crystal & space group & system & functional & remark & highest Γ-point phonon frequency [1/cm] & observed \\
\hline
Ti4C5 & I4/m & - & DFT-r2SCAN & without LO-TO splitting & 615 & - \\
HfMoSe4 & C2/m & - & r2SCAN+rVV10 & without LO-TO splitting & 237 & - \\
Ca2SiGeO6 & Pmc21 & - & DFT-PBEsol & without LO-TO splitting & 982 & - \\
scandium orthoniobate & Cmc2_1 & - & DFT-r2SCAN & without LO-TO splitting & 949 & - \\
Al2NP & Pmn2_1 & +1% (001) biaxial strain & DFT-r2SCAN & without LO-TO splitting & 626 & - \\
PdGaO2 & P6_3/mmc & - & SevenNet-l3i5 (machine-learned potential) & without LO-TO splitting & 698 & - \\
YScGe2 & Amm2 & - & DFT-PBEsol & without LO-TO splitting & 235 & - \\
In4AlPBi4 & I-4m2 & - & DFT-r2SCAN & without LO-TO splitting & 289 & - \\
Li3BrICl & Cc & -0.75% (100) biaxial strain & DFT-r2SCAN & without LO-TO splitting & 370 & - \\
RbCu4P3 & R-3m & - & MACE-MPA-0 (machine-learned potential) & without LO-TO splitting & 301 & - \\
Sn2Si3C4Ge & R3m & under an applied pressure of 6 GPa & DFT-r2SCAN & without LO-TO splitting & 845 & - \\
SnC2N2S2 & P-1 & - & r2SCAN+rVV10 & without LO-TO splitting & 2147 & - \\
wolframite-type nickel(II) molybdate & P2/c & +1% (010) biaxial strain & MACE-MPA-0 (machine-learned potential) & not the ground state; without LO-TO splitting & 789 & unstrained NiMoO4 (P2/c): highest zone-centre phonon = 852 cm⁻¹ (polycrystal, 295 K, Raman spectroscopy) \\
NbZrTa2Si2 & I4mm & - & DFT-r2SCAN & without LO-TO splitting & 397 & - \\
SnGeSe4 & C2/m & -0.75% biaxial strain in the (100) plane & PET-OMAD-S+D3(BJ) (machine-learned potential) & doubtful: it relaxed to a cell whose proportions differ from the given one's by over 8%; without LO-TO splitting & 256 & - \\
CaPb2WO6 & C2/m & - & DFT-r2SCAN & without LO-TO splitting & 805 & - \\
B4P2BiSb & P-4m2 & - & AM05 & without LO-TO splitting & 703 & - \\
Ga6P2AsSb3 & P3m1 & under uniaxial strain of +3.6% in the [0001] direction & DFT-PBEsol & without LO-TO splitting & 330 & - \\
ordered Mg0.4Zn0.6O & I4/mmm & +2% (001) biaxial strain & DFT-PBEsol & without LO-TO splitting & 603 & - \\
V2Al3 & C2/m & +2% [001] uniaxial strain, lateral dimensions fixed & PET-OMAD-S (machine-learned potential) & without LO-TO splitting & 346 & - \\
10H-ZnS & P63mc & -0.75% biaxial strain in the (11-20) plane & DFT-r2SCAN & without LO-TO splitting & 346 & unstrained ZnS (F-43m): highest zone-centre phonon = 276.9 cm⁻¹ (inelastic neutron scattering at room temperature) \\
Zn2SnSiN4 & I-4 & -1% (001) biaxial strain & DFT-r2SCAN & without LO-TO splitting & 805 & - \\
SrCaHf2O6 & Imm2 & - & DFT-r2SCAN & without LO-TO splitting & 816 & - \\
GeSb2Se4 & R-3m & -2.25% [0001] uniaxial strain, lateral dimensions fixed & r2SCAN+rVV10 & without LO-TO splitting & 211 & - \\